First-principles data

Pt12InSn3 [P4/mmm], Ni substituting for Pt (site 1 of 5), 1 in 24 by PBEsol → DOS near E_F (about ±0.4 eV) 0.446 states/eV per atom
CeCr2CSi2 [P4/mmm, No. 123], neutral Si antisite on the C site, 24-atom cell by HSE06 → DOS near E_F (about ±0.4 eV) 0.496 states/eV per atom
BaCu2P2 [P4/nmm, No. 129], neutral P vacancy (4-fold site), 30-atom cell by r2SCAN (remark: doubtful: the average over energy may be far from the value at the Fermi level itself, and can even change the other way) → DOS near E_F (about ±0.4 eV) 0.350 states/eV per atom
Hf2CrN3 [P-3m1, No. 164], Cr-site Al, 1 in 8 by r2SCAN+rVV10 → DOS near E_F (about ±0.4 eV) 0.272 states/eV per atom, spin polarization near the Fermi level -21.53 %, net magnetic moment of the simulation cell (spin only) 14.19 μ_B, largest single-site spin moment (m_max) 2.187 μ_B
YbBi2O4I [P4/mmm, No. 123] by r2SCAN+D3(BJ) → DOS near E_F (about ±0.4 eV) 1.378 states/eV per atom
AuSnBi2 [P4/nmm, No. 129] by HSE03 → DOS near E_F (about ±0.4 eV) 0.500 states/eV per atom
Ti5ZnAl2 [C2/m, No. 12], Al-site Pb, 1 in 8 by r2SCAN+rVV10+SOC → DOS near E_F (about ±0.4 eV) 0.959 states/eV per atom
W3VS7Se [P3m1, No. 156], neutral W vacancy (site 3 of 3), 36-atom cell by rVV10 → DOS near E_F (about ±0.4 eV) 0.321 states/eV per atom, spin polarization near the Fermi level -14.92 %, net magnetic moment of the simulation cell (spin only) 2.57 μ_B, largest single-site spin moment (m_max) 0.778 μ_B
La2Ir3CuAl4 [C222, No. 21] by r2SCAN+SOC → DOS near E_F (about ±0.4 eV) 0.635 states/eV per atom
La3PdSn3Ge2 [P31m] by LDA → DOS near E_F (about ±0.4 eV) 0.628 states/eV per atom
Nb2WMo4 [Fmm2, No. 42] by HSE06 → DOS near E_F (about ±0.4 eV) 0.443 states/eV per atom
PtNiCu2Al6 [Cm], Mn substituting for Pt, 1 in 4 by PBEsol → DOS near E_F (about ±0.4 eV) 0.258 states/eV per atom
CaMg4Ir [Pmma, No. 51], neutral Ca antisite on the Ir site, 24-atom cell by r2SCAN → DOS near E_F (about ±0.4 eV) 0.539 states/eV per atom
Ru3PtAl4 [R-3m, No. 166], neutral Ru antisite on the Al site (8-fold site), 32-atom cell by HSE06 → DOS near E_F (about ±0.4 eV) 0.315 states/eV per atom
LaCu2Bi2S2O4 [I4/mmm, No. 139] by rVV10 → DOS near E_F (about ±0.4 eV) 0.397 states/eV per atom
RhAl3 [P42/mnm, No. 136] by LDA → DOS near E_F (about ±0.4 eV) 0.225 states/eV per atom
Zr4InSiC2 [P-6m2, No. 187], neutral In vacancy, 32-atom cell by HISS → DOS near E_F (about ±0.4 eV) 0.342 states/eV per atom
WAl5 [P6322, No. 182] by r2SCAN+rVV10 → DOS near E_F (about ±0.4 eV) 0.180 states/eV per atom
YCu2Al3 [P6/mmm] by r2SCAN → DOS near E_F (about ±0.4 eV) 0.251 states/eV per atom
Y5S6 [C2/m, No. 12], neutral Y vacancy (site 3 of 3), 33-atom cell by HSE06 → DOS near E_F (about ±0.4 eV) 0.262 states/eV per atom
L21 NbRu2Al, Nb-site Li, 1 in 8 by r2SCAN+SOC → DOS near E_F (about ±0.4 eV) 0.412 states/eV per atom
Ru9Ir5 [P3m1, No. 156], Ru-site Co (site 4 of 9), 11.1% Co by r2SCAN → DOS near E_F (about ±0.4 eV) 0.877 states/eV per atom, spin polarization near the Fermi level -2.70 %, largest single-site spin moment (m_max) 1.964 μ_B
Ta2NbW3 [Cmmm, No. 65] by HSE06 → DOS near E_F (about ±0.4 eV) 0.631 states/eV per atom
Mn3Sn [Fm-3m, No. 225] by PBEsol (remark: not the ground state) → DOS near E_F (about ±0.4 eV) 1.326 states/eV per atom, spin polarization near the Fermi level 23.28 %, largest single-site spin moment (m_max) 2.563 μ_B; vs measured: Mn3Sn (hexagonal, AB-stacked breathing kagome, P63/mmc): ordered moment 3 μB (for Mn, neutron diffraction)
Ti3MoSi4 [Pmmm, No. 47] by PBEsol → DOS near E_F (about ±0.4 eV) 0.627 states/eV per atom
BaCo2Ga3 [Cmcm, No. 63], neutral Ga vacancy (7-fold site), 24-atom cell by MS-PBEl → DOS near E_F (about ±0.4 eV) 0.595 states/eV per atom, spin polarization near the Fermi level -17.51 %, net magnetic moment of the simulation cell (spin only) 7.606 μ_B, largest single-site spin moment (m_max) 1.378 μ_B
NaZr2TiF11 [C2/m, No. 12], neutral O interstitial, 30-atom cell by PBEsol → DOS near E_F (about ±0.4 eV) 0.185 states/eV per atom, spin polarization near the Fermi level 96.11 %, net magnetic moment of the simulation cell (spin only) 2 μ_B, largest single-site spin moment (m_max) 0.898 μ_B
Ti4CuAl5 [P3m1], neutral Al vacancy (site 5 of 5), 40-atom cell by r2SCAN → DOS near E_F (about ±0.4 eV) 0.712 states/eV per atom
CaNi3CuB [P6/mmm], Au substituting for Cu, 1 in 6 by HISS → DOS near E_F (about ±0.4 eV) 0.221 states/eV per atom
Y5Sb3 [P63/mcm, No. 193], Sb-site As, 1 in 12 by HSE06 → DOS near E_F (about ±0.4 eV) 0.613 states/eV per atom
Ta2PdSe6 [C2/m, No. 12] by r2SCAN+SOC → DOS near E_F (about ±0.4 eV) 0.160 states/eV per atom
La2Rh3Au [R-3m, No. 166], neutral Au vacancy, 24-atom cell by HISS → DOS near E_F (about ±0.4 eV) 0.505 states/eV per atom